Crystal & Symmetry & System & Functional & Result & observed \\
\hline
Pb2S5SnZn2 & R3m, #160 & - & PBEsol & ρ 6.470 g/cc; average nearest-neighbor distance ⟨dNN⟩ 2.669 Å; lattice parameter a 3.876 Å; c 48.77 Å; mean distance d_avg of the 6 nearest atoms from the Zn site 2.596 Å & - \\
Al3O6Y & Pm, #6 & - & PBE & mean distance d_avg of the 5 nearest atoms from the Y site 2.244 Å & - \\
AgAuCu2 & Pmm2, #25 & biaxially strained by -1% in the (001) plane & PBEsol & density of states within about 0.2 eV of the Fermi energy 0.276 states/eV per atom; average vF 9.587 10⁵ m/s; total energy per atom referenced to zero strain 2.084 meV atom⁻¹; direction-averaged in-plane stress σip (positive for tension) -2.207 GPa & - \\
hexagonal GaInO3 & - & - & PBE & atomic volume 12.1 Å3/atom & volume 11.42 Å³/atom (diffraction) \\